Cu3GeS4 (space group Pmn21, No. 31); PBEsol; ΔEf -0.4 eV per atom
ordered Ga0.5Al0.5Se (space group I4/mcm, No. 140); SCAN+rVV10 (remark: doubtful: the gap is so narrow that the bands may be inverted); electron effective mass 0.31 m_0
Fe10SnGe (space group C2/m), on the lattice of Fe10SnPb; PBEsol; net magnetization 1.8 μ_B/atom
Ti8C2N3 (space group C2/m, No. 12); GFN1-xTB (tight binding); V/N 12 Å3/atom
UPd5Al2 (space group I4/mmm, No. 139); HSE06; calculated energy band gap 0.0 eV
CoRh3Bi4S4 (space group R3, No. 146); r2SCAN; V/N 19 Å3/atom
CoIn (space group C2/m); HSE06; net magnetization 0.8 μ_B/atom
Cu7Ag (space group Fm-3m, No. 225), constrained to the Pd7Ag lattice; HSE06; calculated energy band gap 0.0 eV
Mn2Ga3 (space group P-3m1, No. 164); PET-OMat-S (machine-learned potential); V/N 16 Å3/atom
Rb2LiNF6 (space group Fm-3m); r²SCAN+rVV10 (remark: doubtful); harmonic mean of the directional hole effective masses 3.581 m_0
MnFe2Si (space group Fm-3m), +2% biaxial strain in the (001) plane, other dimensions held; r2SCAN; net magnetization 1.7 μ_B/atom; vs observed: unstrained MnFe2Si (Fm-3m): saturation moment per atom = 0.525 μB (magnetization)
PtPd2Au (space group P4/mmm, No. 123), (001) biaxial strain, ε = +1%; PBEsol+DMFT; max. long-lived d moment (PM state) 0.081 Bohr magnetons; largest instantaneous d-shell magnetic moment 0.713 Bohr magnetons; ratio of the quasiparticle effective mass to the band mass 1.071
SrIrRhO6 (space group P-31m, No. 162); optB88-vdW (remark: doubtful: it includes the strain energy of another functional's geometry); E − E(P312 ordering) 18.12 meV atom⁻¹
Ni2In (space group P-3m1, No. 164); r2SCAN; ΔEf 0.0 eV per atom
NaYSn2O6 (space group P4/mmm, No. 123); SevenNet-l3i5+D3(BJ) (machine-learned potential); elastic stiffness c44 59.41 GPa; νH 0.290; longitudinal acoustic velocity (polycrystalline average) 6.808 km s⁻¹; vt (polycrystal) 3.700 km s⁻¹; Debye temperature (elastic) 522.5 K
Rb2SbSeCl5 (space group I4mm, No. 107), under +2.25% shear between [110] and [001]; HSE06; calculated energy band gap 1.2 eV
MoO3 (space group Cmcm, No. 63), under uniaxial strain of -0.5% in the [010] direction; r²SCAN+rVV10; strain-induced change in total energy 0.130 meV atom⁻¹; stress along the uniaxial loading direction (positive for tension) -0.216 GPa
NaSc2SbO6 (space group R3); LDA; electron effective mass 0.67 m_0
Mn2AlB2 MAB phase, (100) biaxial strain, ε = -1.2%; PBEsol; longest Al–X distance (X = first-shell neighbor) 2.236 Å; strain along the (100) plane normal 0.723 %
CdI2-type VTe2; LDA; DOS within ~0.2 eV of EF 0.837 states/eV per atom; mean Fermi speed 2.843 10⁵ m/s; spin polarization near EF -1.57 %; max. atomic spin moment ms 0.468 Bohr magnetons; orbital part of the moment on the most strongly magnetic element 0.000 Bohr magnetons
TiPt8 (space group I4/mmm, No. 139); PBEsol; ΔEf -0.5 eV per atom
C10H12Cl2AgN4O2 (space group P-1, No. 2); HSE06+D3(BJ) (remark: doubtful: a missing or small moment may come from starting with too little spin, or none); DOS within ~0.4 eV of EF 0.079 states/eV per atom
Sc2AsSe (space group Pmmn, No. 59); PBEsol; compression modulus 90 GPa
MgCd2HgSe4 (space group P3m1, No. 156); r2SCAN; V/N 28 Å3/atom